{"compound": "CaNi3O7", "space_group": "R-3", "method": "r2SCAN+U+rVV10", "shear modulus of elasticity [GPa]": 52, "Young's modulus [GPa]": 135}
{"compound": "KBa6SrBi3Te3", "space_group": "R3, no. 146", "method": "r2SCAN+rVV10", "magnetic moment per atom [μB/atom]": 0.00}
{"compound": "ScRhV2O8", "space_group": "C2/m, no. 12", "method": "r2SCAN+U", "bulk modulus B0 [GPa]": 98}
{"compound": "AgAl3", "space_group": "Pm-3m, no. 221", "method": "r2SCAN+rVV10", "magnetic moment per atom [μB/atom]": 0.00}
{"compound": "Na2BiCu4O8", "space_group": "P2/c, no. 13", "method": "DFT-r2SCAN", "V/N [Å3/atom]": 12.5}
{"compound": "MgGaAlTe4", "space_group": "I-4", "method": "DFT-r2SCAN", "V/N [Å3/atom]": 32.7}
{"compound": "EuHgSn2P2", "space_group": "P-3m1", "method": "r2SCAN+rVV10", "formation energy from the elements [eV per atom]": -0.50}
{"compound": "L10 VRh", "experiment": "volume = 13.58 Å³/atom (diffraction)", "method": "DFT-r2SCAN", "V/N [Å3/atom]": 13.4}